Calculated properties

karrooite (MgTi2O5) in Cmcm by DFT-PBEsol -> lowest optical phonon at the zone centre (negative if imaginary) 115.4 cm⁻¹, mean lattice thermal conductivity at 300 K 8.712 W/(m K), mean lattice thermal conductivity at 300 K with a single isotope of each element 8.745 W/(m K)
WC-type ZrSe in P-6m2 by TM -> density of states within about 0.2 eV of the Fermi level 0.103 states/eV per atom
SrRh2P2 in I4/mmm by PET-OMAD-S (machine-learned potential) -> shear modulus (Hill average) 36.64 GPa, Young's modulus (Hill average) 95.66 GPa, elastic constant C11 181.5 GPa, elastic constant C12 83.26 GPa, elastic constant C13 49.50 GPa, elastic constant C33 83.94 GPa
rhombohedral AgLaTe2 in R-3m by DFT-PBEsol (remark: without LO-TO splitting) -> highest zone-center phonon frequency 120 cm⁻¹
InYO2 in P63/mmc, on the lattice of InBiO2 by DFT-r2SCAN -> mean distance to the nearest neighbour 2.263 Å, mean distance from the Y site to its 2 nearest neighbours 2.312 Å
Ti6Ga2O in P-3m1 by DFT-r2SCAN -> lowest optical phonon at the zone centre (negative if imaginary) 86.54 cm⁻¹
RbIBr2 in R-3m by DFT-HSE06 -> lowest optical phonon at the zone centre (negative if imaginary) 24.06 cm⁻¹
tetragonal TaRhZn2 in P4mm by PET-OMat-S (machine-learned potential) -> bulk modulus 127 GPa
trigonal Ti3Zn2Ga in P-3m1 by DFT (LDA) -> volume 15 Å³ per atom
BaS2 in Immm by DFT-HSE06 -> calculated smallest direct gap 2.541 eV
monoclinic BaCoS2O8 in C2/m by DFT-r2SCAN -> volume 14 Å³ per atom
monoclinic Ga2SeTe2 in Cc, under biaxial strain of -1.5% in the (010) plane by GW (G0W0 from r2SCAN) -> calculated smallest direct gap 2.096 eV [measured: unstrained Ga2SeTe2 (defect zincblende with ordered vacancy planes, F-43m): band gap = 1.22 eV (optical transmission and reflectance)]
cubic Pt3Mg in Pm-3m by rSCAN (remark: doubtful) -> density of states within about 0.2 eV of the Fermi level 0.952 states/eV per atom, mean Fermi velocity 4.110 10⁵ m/s
CH4 in I-43m, at 0.5 GPa by rVV10 (remark: doubtful: two programs disagree under rVV10) -> lowest optical phonon at the zone centre (negative if imaginary) 198.7 cm⁻¹
K2CdBr2Cl2 in C2/m, -2.25% biaxial strain in the (001) plane by DFT (LDA) -> lowest optical phonon at the zone centre (negative if imaginary) 62.33 cm⁻¹
rhombohedral ordered GeS0.2Se0.4Te0.4 in R3m by DFT-r2SCAN (remark: doubtful: the gap is so narrow that the bands may be inverted) -> hole mass (harmonic mean over directions) 0.371 m_e